Q: What does r²SCAN give for HfNbB4 in Immm?
A: The average volume per atom is 9.5 A^3/atom.

In experiments on CdS (P63mc), the volume is 25.12 Å³/atom (diffraction).
Q: What does HSE06+D3 give for wurtzite CdS in P63mc?
A: The average volume per atom is 24.5 A^3/atom.

Q: What does r²SCAN give for Zn2Hg4N in P-3m1?
A: The average volume per atom is 19.0 A^3/atom.

Q: What does r²SCAN give for LuCaSe2 in R-3m?
A: The average volume per atom is 23.7 A^3/atom.

Task: estimate the r²SCAN result for GaHgF4 in P-1.
Answer: average volume per atom 15.1 A^3/atom

As measured, MgNaPO4 (P212121) has a volume of 10.93 Å³/atom (diffraction).
Q: What does r2SCAN+rVV10 give for MgNaPO4 in Pc?
A: The average volume per atom is 13.9 A^3/atom.

In experiments on Cu2Se (F-43m), the volume is 16.60 Å³/atom (diffraction).
Q: What does r²SCAN give for Cu2Se in P43212?
A: The average volume per atom is 16.4 A^3/atom.

Q: What does r²SCAN give for Pt3IrB2 in Pm?
A: The average volume per atom is 12.8 A^3/atom.

Q: What does r²SCAN give for Ta3N4 in Amm2?
A: The average volume per atom is 10.4 A^3/atom.

Task: estimate the GGA-PBE result for LuO2H in P21/m.
Answer: average volume per atom 10.7 A^3/atom

Task: estimate the r²SCAN result for PdLuSr in P-62m.
Answer: average volume per atom 27.5 A^3/atom

Q: What does DFT-LDA give for Y2HTe2 in P-6m2?
A: The average volume per atom is 21.9 A^3/atom.